Computed values

| compound | space group | system | method | cell volume per atom [Å³/atom] | observed |
|---|---|---|---|---|---|
| alpha-quartz GeO2 | P3221 | - | DFT-PBEsol | 13.6 | volume = 13.53 Å³/atom (diffraction) |
| CuPt7 | Fm-3m, #225 | - | AM05 | 14.5 | volume = 14.77 Å³/atom (diffraction) |
| ordered Sn0.375Si0.625 | P-43m, #215 | - | DFT-PBE | 25.8 | - |
| ScInAl2N4 | P3m1, #156 | at 3 GPa | DFT-PBE | 12.8 | - |
| WMo2N3 | P-6m2, #187 | under uniaxial strain of -2% in the [0001] direction | DFT-PBEsol | 9.7 | - |
| Fe2PtNi9 | P4/mmm, #123 | under uniaxial strain of -1% in the [100] direction | EAM (force field) | 11.1 | - |
| Ge2HfSnO6 | I4mm, #107 | at 6 GPa | DFT-PBEsol | 12.8 | - |
| hexagonal-diamond germanium | - | under uniaxial strain of -0.5% in the [11-20] direction | GFN1-xTB (tight binding) | 24.3 | unstrained Ge (Fd-3m): volume = 22.63 Å³/atom (diffraction) |